Calculated properties

1. CrLi$_{3}$F$_{6}$ (space group R$\bar{3}$): r2SCAN+U magnetization M 0.3 Bohr magnetons per atom
2. SrNaP (space group F$\bar{4}$3m): r2SCAN+rVV10 formation enthalpy -1.0 eV/atom
3. TiCrNaO$_{4}$ (space group P1): r2SCAN+U magnetization M 0.0 Bohr magnetons per atom
4. alpha-arsenic triselenide: DFT-r2SCAN atomic volume 28 Å^3/atom [lab value: volume 25.62 Å³/atom (diffraction)]
5. ZnCr2Se2S2 (space group F-43m): DFT-r2SCAN atomic volume 19 Å^3/atom
6. K2ZnS2 (space group Ibam): HSEsol calculated VBM–CBM gap 3.8 eV [lab value: band gap 3.9 eV (powder, diffuse reflectance)]
7. NiCo$_{3}$MnSc (space group R3m): DFT-r2SCAN magnetization M 1.4 Bohr magnetons per atom
8. FeMgNaF$_{6}$ (space group Imma): r2SCAN+U atomic volume 15 Å^3/atom
9. MnCsF$_{4}$ (space group P4/mbm): DFT-r2SCAN (remark: the magnetic order is undecided) magnetization M 0.7 Bohr magnetons per atom
10. VTiKO$_{5}$ (space group P2$_{1}$/c): r2SCAN+rVV10 atomic volume 13 Å^3/atom
11. barium gallate (space group Ima2): r2SCAN+U formation enthalpy -2.5 eV/atom
12. CuKTe (space group P6$_{3}$/mmc): DFT-PBE crystal density 4.29 g cm⁻³, energy relative to the most stable decomposition products -22 meV/atom, cohesive energy 2.87 eV/atom